Calculated properties

formula; symmetry; case; functional; remark; result; experimental value
ordered Zn₀.₇₅Hg₀.₂₅Sn₂; #221; -; HSE06 hybrid DFT; -; ΔE_f 0.15 eV atom⁻¹; -
Li₃H₃I₂ClBr₃; #8; -; r2SCAN meta-GGA; -; mean atomic volume 25.9 Å³ per atom; -
CoPtCu; #129; -; MACE-MPA-0 (machine-learned potential); -; mean atomic volume 13.1 Å³ per atom; -
W₄Rh; #166; lattice fixed to that of Nb₄Rh; r2SCAN meta-GGA; doubtful; Drude ħω_p (c-axis component) 5.228 eV; -
Cu3Au-type TiIr₃; -; under 20 GPa; r2SCAN meta-GGA; -; "electronic density of states near the Fermi level (within about 0.2 eV) 0.589 states/eV per atom; mean Fermi velocity ⟨v_F⟩ 5.325 10⁵ m/s"; -
stannite Cu₂CdSiTe₄; -; +3% (110) biaxial strain; DFT-LDA; -; mean atomic volume 28.0 Å³ per atom; -
Ag₂Se; #164; -; vdW-DF-cx; doubtful: it relaxed to a cell whose proportions differ from the given one's by over 8%; computed E_gap 0.00 eV; Ag2Se (orthorhombic, P212121): band gap = 0.15 eV
AgPS; #62; -2.4% (001) biaxial strain; r2SCAN meta-GGA; -; "longest P–X distance (X = first-shell neighbor) 2.406 angstrom; ε_⊥ (normal to the (001) plane) 2.538 %"; -
Y3CuO6; P2/m; -; AM05; -; computed E_gap 0.60 eV; -
Ga3AlAs2Bi2; Cmm2; -; GGA-PBEsol; without LO-TO splitting; ω_max(Γ) 318 cm-1; -
Cs4BiAsSb4; Fmm2; -; GGA-PBEsol; -; ΔE_f -0.35 eV atom⁻¹; -
W₅Nb₃; #6; -; r2SCAN meta-GGA; -; electron-phonon resistivity at 300 K 49.0 μΩ cm; -
CoCN₂; #194; -; HSE06 hybrid DFT; doubtful: the cells may be in different spin or electronic states, so their differences needn't come from the stated change; frequency of the highest optical mode at Γ in the computed cell 2046 cm-1; -
ZnAl₄P₄S; #160; lattice fixed to that of ZnGa₄P₄S; GGA-PBEsol; -; computed smallest direct gap 2.143 eV; -
VGa; #63; +1.5% (001) biaxial strain; CHGNet 0.3.0 (machine-learned potential); -; lowest Γ-point phonon frequency excluding acoustic modes (imaginary reported as negative) 38.86 cm-1; -
NbSi₂; #11; -; HSE06 hybrid DFT; -; mean atomic volume 14.8 Å³ per atom; NbSi2 (P6222): volume = 14.60 Å³/atom (diffraction)